When NbMoCN (space group P3m1) is calculated with GGA-PBE (remark: without LO-TO splitting), the highest-frequency Γ mode without LO–TO splitting is 638 cm^-1.

We ran GGA-PBEsol on trigonal silver indium selenide (space group P3m1, trigonal) (remark: without LO-TO splitting) and found that its highest-frequency Γ mode without LO–TO splitting is 215 cm^-1. When AgInSe2 (I-42d) is measured, the highest zone-centre phonon is 219 cm⁻¹ (single crystal, polarised far-infrared reflectivity at room temperature).

When monoclinic Sn₅ZnO₆ (space group Pm, monoclinic) is calculated with SevenNet-l3i5+D3(BJ) (machine-learned potential) (remark: without LO-TO splitting), the highest-frequency Γ mode without LO–TO splitting is 478 cm^-1.

We ran GGA-PBE on rhombohedral ordered YSc₀.₅Al₀.₅N₂ (space group R3m, rhombohedral) (remark: without LO-TO splitting) and found that its highest-frequency Γ mode without LO–TO splitting is 624 cm^-1.

When Ni2Cu3 (space group C2/m) is calculated with PET-OMat-S (machine-learned potential) (remark: without LO-TO splitting), the highest-frequency Γ mode without LO–TO splitting is 252 cm^-1.

When monoclinic ordered Sn₀.₅Si₀.₅O₂ (space group P2₁, monoclinic) is calculated with MACE-MPA-0 (machine-learned potential) (remark: without LO-TO splitting), the highest-frequency Γ mode without LO–TO splitting is 1034 cm^-1.

When rhombohedral WSiC₂ (space group R3m, rhombohedral) is calculated with PET-OMAD-S (machine-learned potential) (remark: without LO-TO splitting), the highest-frequency Γ mode without LO–TO splitting is 773 cm^-1.

When In2PSb (space group P3m1) is calculated with PET-OMAD-S (machine-learned potential) (remark: without LO-TO splitting), the highest-frequency Γ mode without LO–TO splitting is 289 cm^-1.

We ran SevenNet-0 (machine-learned potential) on monoclinic La₂ScInO₆ (space group P2₁/c, monoclinic) (remark: without LO-TO splitting) and found that its highest-frequency Γ mode without LO–TO splitting is 597 cm^-1.

We ran GGA-PBEsol on rhombohedral ordered Cd₀.₂Hg₀.₂Zn₀.₆S (space group R3m, rhombohedral) (remark: without LO-TO splitting) and found that its highest-frequency Γ mode without LO–TO splitting is 339 cm^-1.

We ran rev-vdW-DF2 on a two-dimensional (2D) nanosheet of hexagonal boron nitride (space group P6̄m2, hexagonal) (1 layer) (remark: without LO-TO splitting) and found that its highest-frequency Γ mode without LO–TO splitting is 1343 cm^-1.

When Hg5SSe2Te2 (space group R3m) is calculated with Stillinger-Weber (force field) (remark: without LO-TO splitting), the highest-frequency Γ mode without LO–TO splitting is 325 cm^-1.

We ran LDA on trigonal ordered In₀.₅Ga₀.₅Se (space group P3̄m1, trigonal) (remark: without LO-TO splitting) and found that its highest-frequency Γ mode without LO–TO splitting is 272 cm^-1.

We ran MACE-MPA-0 (machine-learned potential) on orthorhombic ordered In₀.₆Ga₀.₄As₀.₈Sb₀.₂ (space group Imm2, orthorhombic) (remark: without LO-TO splitting) and found that its highest-frequency Γ mode without LO–TO splitting is 223 cm^-1.

We ran EAM (force field) on tetragonal Co₂PtAl (space group I4/mmm, tetragonal) (remark: without LO-TO splitting) and found that its highest-frequency Γ mode without LO–TO splitting is 307 cm^-1.

We ran PET-OMAD-S (machine-learned potential) on hexagonal La₃ScGe₃ (space group P6̄m2, hexagonal) (remark: doubtful: it relaxed to a cell whose proportions differ from the given one's by over 8%; without LO-TO splitting) and found that its highest-frequency Γ mode without LO–TO splitting is 213 cm^-1.